With DFT-PBE, we obtain for Al₄As₃Sb (space group #160) (at 4 gigapascals) a cell length a of 4.061 Å, a c lattice constant of 39.89 Å, a density ρ of 3.974 g/cm^3, an average nearest-neighbor distance ⟨d_NN⟩ of 2.460 Å, a shortest As–neighbor distance in the first coordination shell of 2.436 Å and a longest As–neighbour distance in the first coordination sphere of 2.468 Å. With DFT-PBE, we obtain for Al₂GaInO₆ (space group #146) (biaxially strained by -0.5% in the (0001) plane) a hole conductivity effective mass (directional harmonic mean) of 1.758 m0, an energy difference ΔE with respect to the unstrained lattice of 0.835 meV per atom and an avg. in-plane stress (+ = tension) of -2.345 GPa. Calculations on tetragonal silicon disulfide (space group #122) with DFT-r2SCAN (remark: without LO-TO splitting) yield a maximum zone-center phonon frequency (no LO-TO splitting) of 546 1/cm. In experiments on SiS2 (bulk chain structure of edge-sharing tetrahedra, Ibam), the highest zone-centre phonon is 630 cm⁻¹ (Raman). With DFT-r2SCAN, we obtain for NiAs-type chromium monotelluride (ε_[112̄0] = +1%, uniaxial) a mean strain normal to the load axis of -0.379 %. With PET-OMAD-S+D3(BJ) (machine-learned potential), we obtain for Sb₄Se₃Te₃ (space group #6) a V/N of 27 Å³/atom. With DFT-PBE, we obtain for Fe₃Hf₂Si (space group #194) a cell length a of 4.951 Å and a c lattice constant of 7.968 Å. Calculations on cuprite (cuprous oxide) (ε_[001] = +0.75%, uniaxial) with DFT-PBE yield a lowest q = 0 optical phonon frequency ν_opt (minus sign if imaginary) of 66.53 1/cm. With HSE06@PBE, we obtain for rhombohedral TaBiBa₂O₆ a calculated energy gap of 3.8 eV. As measured, TaBiBa2O6 (R-3) has a band gap of 3.2 eV (film, 40 nm, optical absorption).